- ilmenite SnTiO3: r²SCAN mass density 4.478 g/cc, a-axis length 5.084 angstrom, c-axis length 21.33 angstrom, mean bond length between the Sn site and its 6 nearest neighbours 2.801 angstrom; vs expt.: a = 5.075 Å (powder X-ray diffraction)
- C15 Laves phase TaV2, -1% axial strain in the [110] direction: r²SCAN mass density 10.51 g/cc, nearest-neighbor distance averaged over all atoms 2.641 angstrom, shortest V–neighbor distance in the first coordination shell 2.485 angstrom, maximum distance from V to its first-shell neighbors 2.525 angstrom, mean transverse normal strain 0.444 %
- Ca2CdI5Br (space group Cm): r2SCAN+D3(BJ) mass density 4.395 g/cc, nearest-neighbor distance averaged over all atoms 3.001 angstrom, a-axis length 15.73 angstrom, b lattice parameter 4.345 angstrom, c-axis length 10.37 angstrom, cell angle beta (conventional cell) 104.6 degrees
- Mg2Si3 (space group Pnnm): r²SCAN mass density 2.292 g/cc, nearest-neighbor distance averaged over all atoms 2.527 angstrom, a-axis length 5.698 angstrom, b lattice parameter 6.439 angstrom, c-axis length 5.247 angstrom, mean first-shell distance at the Si site 2.391 angstrom
- LiYRhP (space group F-43m): r²SCAN mass density 6.148 g/cc, nearest-neighbor distance averaged over all atoms 2.721 angstrom, a-axis length 6.284 angstrom, mean bond length between the P site and its 8 nearest neighbours 2.721 angstrom
- CaTiIr2 (space group P4/mmm): r²SCAN mass density 11.49 g/cc, nearest-neighbor distance averaged over all atoms 2.735 angstrom, a-axis length 3.076 angstrom, c-axis length 7.216 angstrom, mean bond length between the Ir site and its 5 nearest neighbours 2.701 angstrom
- Sr3BaS4 (space group Cmmm): r²SCAN mass density 3.779 g/cc, nearest-neighbor distance averaged over all atoms 3.045 angstrom, a-axis length 8.698 angstrom, b lattice parameter 12.29 angstrom, c-axis length 4.343 angstrom, mean bond length between the Ba site and its 6 nearest neighbours 3.131 angstrom
- Ba2SrTiSn2O9 (space group P-3m1): r²SCAN mass density 6.544 g/cc, nearest-neighbor distance averaged over all atoms 2.177 angstrom, a-axis length 5.747 angstrom, c-axis length 7.022 angstrom, average distance from Ba to its 12 nearest neighbors 2.876 angstrom, average distance from Sr to its 12 nearest neighbors 2.862 angstrom
- LiLuOS (space group P4/nmm): r²SCAN mass density 6.361 g/cc, nearest-neighbor distance averaged over all atoms 2.291 angstrom, a-axis length 3.762 angstrom, c-axis length 8.483 angstrom, mean bond length between the Lu site and its 4 nearest neighbours 2.184 angstrom
- WAg2Cu (space group Pmmm): r²SCAN mass density 12.45 g/cc, nearest-neighbor distance averaged over all atoms 2.648 angstrom, a-axis length 2.648 angstrom, b lattice parameter 4.186 angstrom, c-axis length 5.574 angstrom, mean bond length between the Ag site and its 12 nearest neighbours 2.800 angstrom
- SrCd2N2 (space group P-3m1): r²SCAN mass density 6.845 g/cc, nearest-neighbor distance averaged over all atoms 2.397 angstrom, a-axis length 3.793 angstrom, c-axis length 6.627 angstrom, mean bond length between the Cd site and its 4 nearest neighbours 2.394 angstrom
- HfWC (space group P31m): r²SCAN mass density 14.85 g/cc, nearest-neighbor distance averaged over all atoms 2.169 angstrom, a-axis length 5.404 angstrom, c-axis length 4.964 angstrom, mean bond length between the Hf site and its 3 nearest neighbours 2.251 angstrom